Simulation summary

With LDA, we obtain for B2 NbRu in Pm-3m a V/N of 15 Å^3/atom. Experiment gives it a volume of 16.14 Å³/atom (diffraction). With SevenNet-l3i5+D3(BJ) (machine-learned potential), we obtain for ordered HfGe0.5Si0.5O4 in I-4 a bulk elastic modulus of 235 GPa. With PBEsol, we obtain for the Fe-Co-Ni compound Fe3Co2Ni7 in Amm2 (+2% [001] uniaxial strain) a d_max from Fe to its first coordination shell of 2.535 Å and a strain averaged over the two transverse directions of -0.576 %. Calculations on ordered W0.5Mo0.5Se1.5Te0.5 in P3m1 (-2.4% (0001) biaxial strain) with r²SCAN+D3(BJ) yield a length of lattice vector a of 3.276 Å, a c lattice constant of 26.92 Å, a mass per unit volume of 8.550 g/cm3, an average nearest-neighbor distance of 2.549 Å, a minimum distance from Mo to its nearest neighbors of 2.512 Å and a d_max from Mo to its first coordination shell of 2.689 Å.